DFT results

In experiments on HfNiSn (F-43m), the thermal conductivity is 12 W/(m K) (300 K). When half-Heusler HfNiSn is calculated with r2SCAN, the BTE-calculated LTC along the a axis at 300 K using r2SCAN is 19.05 W/m·K, the b-axis lattice thermal conductivity at 300 K from the Boltzmann transport equation with r2SCAN is 19.05 W/m·K, the lattice contribution to the c-axis thermal conductivity at 300 K from Boltzmann transport theory at the r2SCAN level is 19.05 W/m·K, the phonon mean free path at 50% cumulative lattice thermal conductivity at 300 K (BTE, r2SCAN) is 75.4 nm, the average LTC at 300 K excluding isotope scattering, from r2SCAN Boltzmann transport calculations is 19.96 W/m·K and the Γ_4ph/Γ_total of heat-carrying phonons (r2SCAN, 300 K) is 3.46 %. We ran r²SCAN+rVV10 on ordered GeSe0.5S0.5 [P-1, #2] and found that its BTE-calculated LTC along the a axis at 300 K using r2SCAN is 4.79 W/m·K, its b-axis lattice thermal conductivity at 300 K from the Boltzmann transport equation with r2SCAN is 4.78 W/m·K, its lattice contribution to the c-axis thermal conductivity at 300 K from Boltzmann transport theory at the r2SCAN level is 2.06 W/m·K, its phonon mean free path at 50% cumulative lattice thermal conductivity at 300 K (BTE, r2SCAN) is 31.9 nm, its average LTC at 300 K excluding isotope scattering, from r2SCAN Boltzmann transport calculations is 4.03 W/m·K and its proportion of heat-carrying phonon scattering due to four-phonon interactions in an r2SCAN BTE calculation at 300 K is 9.8 %. In experiments on ZrO2 (P42/nmc), the thermal conductivity is 2.5 W/(m K) (tetragonal, ceramic, 293 K, Y2O3-stabilised (Y-TZP)). When the zirconium oxide ZrO2 [P4_2/nmc, #137] is calculated with r2SCAN, the BTE-calculated LTC along the a axis at 300 K using r2SCAN is 6.00 W/m·K, the b-axis lattice thermal conductivity at 300 K from the Boltzmann transport equation with r2SCAN is 6.00 W/m·K, the lattice contribution to the c-axis thermal conductivity at 300 K from Boltzmann transport theory at the r2SCAN level is 4.35 W/m·K, the phonon mean free path at 50% cumulative lattice thermal conductivity at 300 K (BTE, r2SCAN) is 2.9 nm, the average LTC at 300 K excluding isotope scattering, from r2SCAN Boltzmann transport calculations is 5.47 W/m·K and the proportion of heat-carrying phonon scattering due to four-phonon interactions in an r2SCAN BTE calculation at 300 K is 12.7 %. We ran r²SCAN+rVV10 on Zn2Sn2SbP3 [C2] and found that its BTE-calculated LTC along the a axis at 300 K using r2SCAN is 17.92 W/m·K, its b-axis lattice thermal conductivity at 300 K from the Boltzmann transport equation with r2SCAN is 17.60 W/m·K, its lattice contribution to the c-axis thermal conductivity at 300 K from Boltzmann transport theory at the r2SCAN level is 20.07 W/m·K, its phonon mean free path at 50% cumulative lattice thermal conductivity at 300 K (BTE, r2SCAN) is 231.9 nm, its average LTC at 300 K excluding isotope scattering, from r2SCAN Boltzmann transport calculations is 19.84 W/m·K and its proportion of heat-carrying phonon scattering due to four-phonon interactions in an r2SCAN BTE calculation at 300 K is 14.0 %. We ran r2SCAN on the neodymium platinum oxide Nd2Pt2O7 [Fd-3m, #227] and found that its BTE-calculated LTC along the a axis at 300 K using r2SCAN is 14.77 W/m·K, its b-axis lattice thermal conductivity at 300 K from the Boltzmann transport equation with r2SCAN is 14.77 W/m·K, its lattice contribution to the c-axis thermal conductivity at 300 K from Boltzmann transport theory at the r2SCAN level is 14.77 W/m·K, its phonon mean free path at 50% cumulative lattice thermal conductivity at 300 K (BTE, r2SCAN) is 165.2 nm, its average LTC at 300 K excluding isotope scattering, from r2SCAN Boltzmann transport calculations is 14.95 W/m·K and its proportion of heat-carrying phonon scattering due to four-phonon interactions in an r2SCAN BTE calculation at 300 K is 5.0 %. We ran r²SCAN+rVV10 on MnTi2S6 [P-3m1] (remark: without scattering by spins) and found that its BTE-calculated LTC along the a axis at 300 K using r2SCAN is 20.76 W/m·K, its b-axis lattice thermal conductivity at 300 K from the Boltzmann transport equation with r2SCAN is 20.76 W/m·K, its lattice contribution to the c-axis thermal conductivity at 300 K from Boltzmann transport theory at the r2SCAN level is 1.47 W/m·K, its average LTC at 300 K excluding isotope scattering, from r2SCAN Boltzmann transport calculations is 14.47 W/m·K and its LTC in the direction of easiest heat flow at 300 K from the phonon Boltzmann equation at the r2SCAN level is 20.76 W/m·K. When Er2Ti2O5S2 [I4/mmm, #139] is calculated with r2SCAN, the BTE-calculated LTC along the a axis at 300 K using r2SCAN is 7.64 W/m·K, the b-axis lattice thermal conductivity at 300 K from the Boltzmann transport equation with r2SCAN is 7.64 W/m·K, the lattice contribution to the c-axis thermal conductivity at 300 K from Boltzmann transport theory at the r2SCAN level is 3.51 W/m·K, the phonon mean free path at 50% cumulative lattice thermal conductivity at 300 K (BTE, r2SCAN) is 29.4 nm, the average LTC at 300 K excluding isotope scattering, from r2SCAN Boltzmann transport calculations is 6.29 W/m·K and the proportion of heat-carrying phonon scattering due to four-phonon interactions in an r2SCAN BTE calculation at 300 K is 5.6 %. When ordered MgTe0.75Se0.25 [P-4m2, #115] is calculated with r²SCAN+rVV10, the BTE-calculated LTC along the a axis at 300 K using r2SCAN is 10.68 W/m·K, the b-axis lattice thermal conductivity at 300 K from the Boltzmann transport equation with r2SCAN is 10.68 W/m·K, the lattice contribution to the c-axis thermal conductivity at 300 K from Boltzmann transport theory at the r2SCAN level is 8.45 W/m·K, the phonon mean free path at 50% cumulative lattice thermal conductivity at 300 K (BTE, r2SCAN) is 90.8 nm, the average LTC at 300 K excluding isotope scattering, from r2SCAN Boltzmann transport calculations is 10.41 W/m·K and the proportion of heat-carrying phonon scattering due to four-phonon interactions in an r2SCAN BTE calculation at 300 K is 17.0 %. We ran r2SCAN on the barium calcium germanide BaCaGe [Pnma, #62] and found that its BTE-calculated LTC along the a axis at 300 K using r2SCAN is 1.23 W/m·K, its b-axis lattice thermal conductivity at 300 K from the Boltzmann transport equation with r2SCAN is 1.49 W/m·K, its lattice contribution to the c-axis thermal conductivity at 300 K from Boltzmann transport theory at the r2SCAN level is 1.32 W/m·K, its phonon mean free path at 50% cumulative lattice thermal conductivity at 300 K (BTE, r2SCAN) is 30.6 nm, its average LTC at 300 K excluding isotope scattering, from r2SCAN Boltzmann transport calculations is 1.36 W/m·K and its proportion of heat-carrying phonon scattering due to four-phonon interactions in an r2SCAN BTE calculation at 300 K is 7.3 %. When hexagonal Li2O2 [P63/mmc] is calculated with r2SCAN, the BTE-calculated LTC along the a axis at 300 K using r2SCAN is 7.28 W/m·K, the b-axis lattice thermal conductivity at 300 K from the Boltzmann transport equation with r2SCAN is 7.28 W/m·K, the lattice contribution to the c-axis thermal conductivity at 300 K from Boltzmann transport theory at the r2SCAN level is 5.70 W/m·K, the phonon mean free path at 50% cumulative lattice thermal conductivity at 300 K (BTE, r2SCAN) is 6.4 nm, the average LTC at 300 K excluding isotope scattering, from r2SCAN Boltzmann transport calculations is 6.83 W/m·K and the proportion of heat-carrying phonon scattering due to four-phonon interactions in an r2SCAN BTE calculation at 300 K is 18.2 %. When the strontium erbium bismuth oxide Sr2ErBiO6 [P2_1/c, #14] is calculated with r2SCAN, the BTE-calculated LTC along the a axis at 300 K using r2SCAN is 3.92 W/m·K, the b-axis lattice thermal conductivity at 300 K from the Boltzmann transport equation with r2SCAN is 3.64 W/m·K, the lattice contribution to the c-axis thermal conductivity at 300 K from Boltzmann transport theory at the r2SCAN level is 3.95 W/m·K, the phonon mean free path at 50% cumulative lattice thermal conductivity at 300 K (BTE, r2SCAN) is 41.9 nm, the average LTC at 300 K excluding isotope scattering, from r2SCAN Boltzmann transport calculations is 3.88 W/m·K and the proportion of heat-carrying phonon scattering due to four-phonon interactions in an r2SCAN BTE calculation at 300 K is 9.0 %. When the yttrium chromium boride YCrB4 [Pbam, #55] is calculated with r2SCAN (remark: without scattering by electrons or spins), the BTE-calculated LTC along the a axis at 300 K using r2SCAN is 49.25 W/m·K, the b-axis lattice thermal conductivity at 300 K from the Boltzmann transport equation with r2SCAN is 46.53 W/m·K, the lattice contribution to the c-axis thermal conductivity at 300 K from Boltzmann transport theory at the r2SCAN level is 58.63 W/m·K, the average LTC at 300 K excluding isotope scattering, from r2SCAN Boltzmann transport calculations is 53.23 W/m·K and the LTC in the direction of easiest heat flow at 300 K from the phonon Boltzmann equation at the r2SCAN level is 58.63 W/m·K.